Simulation summary

Q: What does r2SCAN give for Zn2Ag4CaSr5 (C2/m)?
A: The d_min(Zn–first shell) is 3.330 angstrom and the longest Zn–neighbour distance in the first coordination sphere is 3.349 angstrom.

Q: What does r2SCAN give for Mn4CN (Fdd2)?
A: The theoretical VBM–CBM gap is 0.00 eV.

Task: estimate the TM result for Sn2KCsO3 (C2).
Answer: theoretical Eg^dir 1.394 eV

Task: estimate the PBEsol result for CdTe (+4.5% shear strain between [001] and [110]) (remark: without LO-TO splitting).
Answer: ω_max(Γ) 142 cm-1
When unstrained CdTe (F-43m) is measured, the highest zone-centre phonon is 141 cm⁻¹ (Raman scattering).